{"compound": "sodium aluminum hexafluoride (Na₃AlF₆)", "space_group": "Fm3̄m", "method": "GGA-PBEsol", "cell volume per atom [Å3/atom]": 12.5, "experiment": "Na3AlF6 (P21/c): volume = 11.74 Å³/atom (diffraction)"}
{"compound": "Na3As-type trirubidium arsenide", "system": "+2% biaxial strain in the (0001) plane, other dimensions held", "method": "GGA-PBE", "remark": "doubtful", "mean density of states in a window of roughly ±0.2 eV centred on E_F [states/eV per atom]": 0.103}
{"compound": "monoclinic zinc tungsten oxide", "system": "-1.5% uniaxial strain along [100]", "method": "MACE-MPA-0 (machine-learned potential)", "cell volume per atom [Å3/atom]": 11.5, "experiment": "unstrained ZnWO4 (P2/c): volume = 11.03 Å³/atom (diffraction)"}
{"compound": "TiZrSiGe", "space_group": "Pm", "system": "at 3 GPa", "method": "LDA", "theoretical band gap [eV]": 0.00}
{"compound": "WZrO₅", "space_group": "Pm", "method": "r²SCAN", "mean distance between the zirconium site and the 6 closest atoms [Å]": 2.142}
{"compound": "AlInN₂", "space_group": "P3m1", "system": "+0.75% uniaxial strain along [0001]", "method": "CHGNet 0.3.0+D3(BJ) (machine-learned potential)", "cell volume per atom [Å3/atom]": 13.0}
{"compound": "Sn₂In₂Au", "space_group": "Aea2", "system": "+3% biaxial strain in the (001) plane", "method": "MACE-MPA-0 (machine-learned potential)", "energy relative to the unstrained structure [meV per atom]": 5.940, "mean in-plane stress σ_∥ (positive = tensile) [GPa]": 1.173}
{"compound": "Ti4IrNi3Si4", "space_group": "Pm", "method": "MACE-MPA-0 (machine-learned potential)", "formation energy per atom [eV per atom]": -0.88}
{"compound": "lithium indate (LiInO₂)", "space_group": "P6₃/mmc", "method": "r²SCAN", "remark": "without LO-TO splitting", "highest phonon wavenumber at q = 0 (without LO–TO splitting) [1/cm]": 917}
{"compound": "AlIn₃Sb₃As", "space_group": "Pm", "system": "+1.2% uniaxial strain along [010]", "method": "GGA-PBE", "cell volume per atom [Å3/atom]": 33.1}
{"compound": "Ga₂In₃SbN₆", "space_group": "P3m1", "system": "on the lattice of In3Ga2AlN6", "method": "LAK", "mean density of states in a window of roughly ±0.4 eV centred on E_F [states/eV per atom]": 0.147}
{"compound": "AlGaSe₃", "space_group": "Cm", "method": "GGA-PBEsol", "crystallographic density D_x [g/cm3]": 5.026, "average nearest-neighbor distance [Å]": 2.442, "unit-cell parameter a [Å]": 16.08, "unit cell dimension b [Å]": 3.810, "cell length c [Å]": 7.390, "β angle of the conventional unit cell [°]": 103.2}
{"compound": "ZrHf₂SSe₅", "space_group": "P3m1", "method": "PET-OMat-S+D3(BJ) (machine-learned potential)", "bulk modulus B_0 [GPa]": 41}
{"compound": "Na5Cl4Br", "space_group": "R-3m", "method": "GGA-PBEsol", "cell volume per atom [Å3/atom]": 22.7}
{"compound": "AlIn₂P₂As", "space_group": "P3m1", "method": "GGA-PBEsol", "Debye temperature derived from elastic moduli [K]": 312.7}
{"compound": "LiAsO2", "space_group": "P3m1", "method": "PBE+D3(BJ)", "remark": "without LO-TO splitting", "highest phonon wavenumber at q = 0 (without LO–TO splitting) [1/cm]": 700}
{"compound": "AlGa₃InAs₅", "space_group": "Imm2", "system": "Imm2 order with 20% unlike pairs", "method": "GGA-PBEsol", "energy difference ΔE with respect to the Imm2 arrangement having 40% dissimilar-atom pairs [meV per atom]": -2.287}
{"compound": "ScInZn₄O₇", "space_group": "P6₃/mmc", "system": "+1% biaxial strain in the (0001) plane", "method": "r²SCAN", "strain component in the direction normal to (0001) [%]": -0.772}
{"compound": "Hg₂La", "space_group": "P6/mmm", "system": "-1% biaxial strain in the (0001) plane", "method": "PET-OMat-S (machine-learned potential)", "remark": "without LO-TO splitting", "highest phonon wavenumber at q = 0 (without LO–TO splitting) [1/cm]": 114}
{"compound": "C14 ZrMn2", "space_group": "P63/mmc", "method": "GGA-PBE", "mean density of states in a window of roughly ±0.4 eV centred on E_F [states/eV per atom]": 1.278, "spin polarization near E_F [%]": 11.17}
{"compound": "Mg₂LaKO₄", "space_group": "P4/mmm", "system": "-1.5% biaxial strain in the (001) plane", "method": "GGA-PBEsol", "strain component in the direction normal to (001) [%]": 0.654}
{"compound": "TiGeO₄", "space_group": "Cmmm", "method": "PBE+U", "theoretical band gap [eV]": 1.23}
{"compound": "zinc-blende cadmium(II) telluride", "space_group": "F4̄3m", "method": "GGA-PBEsol", "theoretical band gap [eV]": 0.62, "experiment": "band gap = 1.44 eV (cubic, direct)"}
{"compound": "NbTaLi₂O₆", "space_group": "R3", "system": "+3.6% uniaxial strain along [0001]", "method": "GGA-PBEsol", "theoretical E_g (direct) [eV]": 3.484}